crystal & symmetry & lab value & theory & result \\
\hline
Na2UO2(BO3) & Cmcm & - & HSE & highest U on-site moment magnitude within atom-centered spheres 0.78 μB \\
monoclinic cobalt(III) phosphate & P2$_{1}$, No. 4 & CoPO4 (Pnma): ordered moment 3.1 μB (for Co, neutron powder diffraction) & HSE & highest Co on-site moment magnitude within atom-centered spheres 2.98 μB; highest O on-site moment magnitude within atom-centered spheres 0.14 μB \\
Sr2GaIrO6 & C2/m & - & HSE & highest Ir on-site moment magnitude within atom-centered spheres 0.89 μB; highest O on-site moment magnitude within atom-centered spheres 0.11 μB \\
monoclinic Bi$_{2}$PdIrO$_{8}$ (bismuth palladium iridium oxide) & P2/m, No. 10 & - & HSE & highest Ir on-site moment magnitude within atom-centered spheres 0.75 μB; highest O on-site moment magnitude within atom-centered spheres 0.10 μB \\